First-principles data

With HSE06, we obtain for TlZnB5O10 (Ibam) a calculated smallest direct gap of 3.99 eV.

Calculations on Y2Si3O3N4 (P-421m) with HSE06 yield a calculated smallest direct gap of 4.80 eV.

Calculations on Bi3CuO5 (P21/m) with r2SCAN+U+rVV10 yield a calculated smallest direct gap of 1.86 eV.

With r²SCAN, we obtain for Ba3O2(SO4) (Cmc21) a calculated smallest direct gap of 3.51 eV and a bandgap calculated with spin–orbit coupling (SOC) of 3.51 eV.

With r2SCAN0, we obtain for Sr8Ca7CrO16 (P-1) a calculated smallest direct gap of 4.13 eV, a ρ_calc of 4.42 g cm⁻³ and an energy relative to competing phases of 85 meV/atom.

Calculations on K2NaAs (P63/mmc) with HSE06 yield a calculated smallest direct gap of 0.72 eV, a bandgap calculated with spin–orbit coupling (SOC) of 0.64 eV, a ρ_calc of 2.24 g cm⁻³ and an energy relative to competing phases of -18 meV/atom.

With HSEsol, we obtain for NaPt2Au3O6 (C2/m) a calculated smallest direct gap of 1.59 eV, a ρ_calc of 11.93 g cm⁻³ and an energy relative to competing phases of 20 meV/atom.

With HSE06, we obtain for Lu2S3 (Fddd) a calculated smallest direct gap of 2.65 eV.

With HSE06, we obtain for TmAgSe2 (P212121) (remark: 4f levels left out) a calculated smallest direct gap of 2.05 eV.

Calculations on PbSn3Te4 (Pm-3m) with HSE06 yield a calculated smallest direct gap of 0.24 eV.

With HSE06, we obtain for Sn2W8Se13S16 (P-1) a calculated smallest direct gap of 1.45 eV.

With r2SCAN+rVV10, we obtain for Pb2SeF2 (I4/mmm) a calculated smallest direct gap of 1.22 eV.

With HSE06, we obtain for Cu2BeTiTe4 (P-42m) a calculated smallest direct gap of 1.88 eV, a bandgap calculated with spin–orbit coupling (SOC) of 1.72 eV, a ρ_calc of 5.49 g cm⁻³ and an energy relative to competing phases of 1 meV/atom.

Calculations on InGaS2 (R3m) with HSE06 yield a calculated smallest direct gap of 1.86 eV and a bandgap calculated with spin–orbit coupling (SOC) of 1.86 eV.

Calculations on Tl2CdSiS4 (I-42m) with HSE06 yield a calculated smallest direct gap of 1.72 eV and a bandgap calculated with spin–orbit coupling (SOC) of 1.45 eV.

With HSE06, we obtain for Cs2Mg2RhSb3O12 (P-1) a calculated smallest direct gap of 3.01 eV.

With HSE06, we obtain for Ba24Ir(BO3)8P7 (P3m1) a calculated smallest direct gap of 1.92 eV and a bandgap calculated with spin–orbit coupling (SOC) of 1.65 eV.

Calculations on famatinite Cu3SbS4 (I-42m) with HSE06 yield a calculated smallest direct gap of 0.82 eV, a ρ_calc of 4.64 g cm⁻³ and an energy relative to competing phases of -35 meV/atom. In experiments on Cu3SbS4 (I-42m), the band gap is 0.74 eV (famatinite, 298 K) and the density is 4.635 g/cm³ (famatinite, 300 K).

With HSE06, we obtain for Ga4SbAs3 (P3m1) a calculated smallest direct gap of 0.33 eV and a bandgap calculated with spin–orbit coupling (SOC) of 0.10 eV. Experimentally, GaAs0.75Sb0.25 (alloy, F-43m) has a band gap of 1.08 eV (film, 300 K, photoemission).

Calculations on Sr10(O2)(PO4)6 (P-3) with HSE06 yield a calculated smallest direct gap of 4.64 eV.

Calculations on α-SnS (Pnma) with HSE06 yield a calculated smallest direct gap of 1.32 eV and a bandgap calculated with spin–orbit coupling (SOC) of 1.10 eV. Experimentally, it has a smallest direct gap of 1.3 eV (orthorhombic, approximate) and a band gap of 1.01 eV (powder, diffuse reflectance spectroscopy).

Calculations on MgCdSb4SiBr8 (Cm) with HSE06 yield a calculated smallest direct gap of 1.34 eV.

With HSE06, we obtain for CaBi4O9 (P-3) a calculated smallest direct gap of 0.51 eV and a bandgap calculated with spin–orbit coupling (SOC) of 0.58 eV.

With rev-vdW-DF2, we obtain for Bi2Se3 (P-3c1) a calculated smallest direct gap of 0.44 eV. In experiments on Bi2Se3 (tetradymite, R-3m), the band gap is 0.27 eV (298 K).

With HSE06, we obtain for As6S5 (P1) a calculated smallest direct gap of 2.36 eV.

Calculations on Al2Si2O7 (C2/m) with HSE06 yield a calculated smallest direct gap of 7.30 eV.

Calculations on Zn2BeS3 (Cc) with HSE06 yield a calculated smallest direct gap of 4.27 eV.

With HSE06, we obtain for TlBi4V5W4O32 (P1) a calculated smallest direct gap of 2.51 eV and a bandgap calculated with spin–orbit coupling (SOC) of 2.00 eV.

Calculations on C12As4N12BrF31 (P1) with HSE06+D3 yield a calculated smallest direct gap of 4.89 eV, a bandgap calculated with spin–orbit coupling (SOC) of 4.79 eV, a ρ_calc of 2.55 g cm⁻³ and an energy relative to competing phases of 146 meV/atom.

Calculations on Hf2SnO6 (Pbcn) with HSE06 yield a calculated smallest direct gap of 5.70 eV, a bandgap calculated with spin–orbit coupling (SOC) of 5.70 eV, a ρ_calc of 8.69 g cm⁻³ and an energy relative to competing phases of 26 meV/atom.

With HSE06, we obtain for Ag2MgSnTe4 (I-42m) a calculated smallest direct gap of 0.84 eV.

Calculations on wurtzite CuCl with HSE06 yield a calculated smallest direct gap of 2.49 eV. In the lab, CuCl (γ, F-43m) shows a band gap of 3.39 eV.